When 1T-niobium ditelluride (space group P-3m1, trigonal) is calculated with r2SCAN+rVV10, the volume is 27.2 Å³ per atom. Experimentally, NbTe2 (C2/m) has a volume of 26.20 Å³/atom (diffraction).
We ran PBE on lithium nitrate (space group R-3c, rhombohedral) and found that its volume is 10.1 Å³ per atom.
We ran LDA on ordered RuGe0.25Si0.75 (space group R3, rhombohedral) and found that its volume is 13.0 Å³ per atom.
We ran SevenNet-l3i5 (machine-learned potential) on O6 Pb2 Sn1 Ti1 (space group Fm-3m, cubic) and found that its volume is 13.3 Å³ per atom.
When C1 Ge1 Pb2 (space group P6_3mc, hexagonal) is calculated with PET-OMat-S (machine-learned potential), the volume is 26.1 Å³ per atom.
When S5 Ta1 V1 (space group P2/m, monoclinic) (at 4 gigapascals) is calculated with PBEsol, the volume is 18.5 Å³ per atom.
When S2 Se1 Te1 Zn4 (space group Pmm2, orthorhombic) (biaxial ε∥ = -3%, (010) plane) is calculated with TPSS, the volume is 21.8 Å³ per atom.
We ran LDA on Bi1 Sb3 Te6 (space group R3m, rhombohedral) and found that its volume is 31.8 Å³ per atom.